In the lab, MnSb2O6 (P321) shows a band gap of 1.78 eV (nanostructure, photoacoustic spectroscopy). Calculations on a Bi substitutional on Sb in PbSb2O6-type manganese(II) antimonate (dopant: Bi, 16.7%) with r²SCAN+rVV10 (remark: doubtful) yield a calculated width of the largest electronic gap close to EF of 0.920 eV.
With r²SCAN+rVV10, we obtain for the (100) surface of Cd5S4Te (space group I-4m2) (4.2 Å film) a surface energy per unit area of 0.4 J/m².
In the lab, Sc2RuIn (P4/mmm) shows a volume of 19.23 Å³/atom (293 K, diffraction). With DFT (r2SCAN), we obtain for the Sc-Ru-In compound Sc2RuIn (space group P4/mmm) a volume of 19 Å³/atom.
With MACE-MPA-0 (machine-learned potential), we obtain for Hf3Nb6Al5Hg (space group Cmmm) (close pair) a pair interaction energy E_int (negative values indicate attraction) of -0.231 eV.
Calculations on the (110) surface plane of Co-Pd-Al compound Co2PdAl3 (space group P4/mmm) (4.0 Å thick film) with GAM yield a net magnetic moment μ of 0.4 μ_B/atom.
Calculations on a neutral Sn antisite on the Hf site (13-fold site) in Hf-Rh-Sn compound Hf6RhSn2 (space group P-62m) (27-atom simulation cell, with respect to the elemental phases) with SCAN (remark: doubtful: it includes the strain energy of another functional's geometry) yield an E_f of 1.2 eV.
With v2-sregTM, we obtain for the (11-20) surface plane of titanium iridium germanide (TiIrGe) (space group P-6m2) (8.5 Å thick film) a D(E) averaged from about 0.2 eV below to about 0.2 eV above EF of 0.999 states/eV per atom.
Calculations on a neutral missing Ga atom in palladium copper gallium oxide (PdCuGaO4) (space group Imma) (simulation box of 28 atoms) with r²SCAN-L (remark: doubtful) yield a total magnetic moment per cell of 0.301 μ_B and a maximum local spin moment of 0.046 μ_B.
With DFT (r2SCAN), we obtain for ordered YAuSi0.5Ge0.5 (space group Cm) (remark: doubtful: the average over energy may be far from the value at the Fermi level itself, and can even change the other way) a D(E) averaged from about 0.4 eV below to about 0.4 eV above EF of 0.385 states/eV per atom.
Calculations on the (110) surface plane of cesium sodium titanium chloride (Cs2NaTiCl6) (space group Fm-3m) (7.3 Å thick film) with DFT (r2SCAN) yield a net magnetic moment μ of 0.1 μ_B/atom.
Calculations on the (10-10) surface plane of lanthanum bismuth selenide (La3BiSe2) (space group P-3m1) (3.8 Å thick film) with r²SCAN+D3(BJ)-ATM (remark: doubtful) yield a D(E) averaged from about 0.2 eV below to about 0.2 eV above EF of 0.153 states/eV per atom.
Calculations on neutral interstitial F in Zn3GeTe2F6 (space group C2) (simulation box of 36 atoms) with DFT (r2SCAN) yield a total magnetic moment per cell of 1 μ_B and a maximum local spin moment of 0.438 μ_B.
With DFT-PBEsol, we obtain for sodium indium arsenide (NaInAs) (space group P-1) a K0 of 30 GPa.
Calculations on a neutral Nb interstitial in Ti3NbN (space group Pm-3m) (35-atom cell) with DFT (r2SCAN) yield a D(E) averaged from about 0.4 eV below to about 0.4 eV above EF of 0.731 states/eV per atom.
Calculations on a nanosheet of ordered UO2Br0.5Cl0.5 with optB86b-vdW+U+SOC yield a maximum local spin moment of 0.832 μ_B and a maximum on-site orbital magnetic moment (absolute value) of 1.739 μ_B.
With DFT-PBEsol, we obtain for ordered CdS0.2Se0.2Te0.6 (space group Cm) (remark: without LO-TO splitting) a top zone-centre optical mode of 259 cm^-1.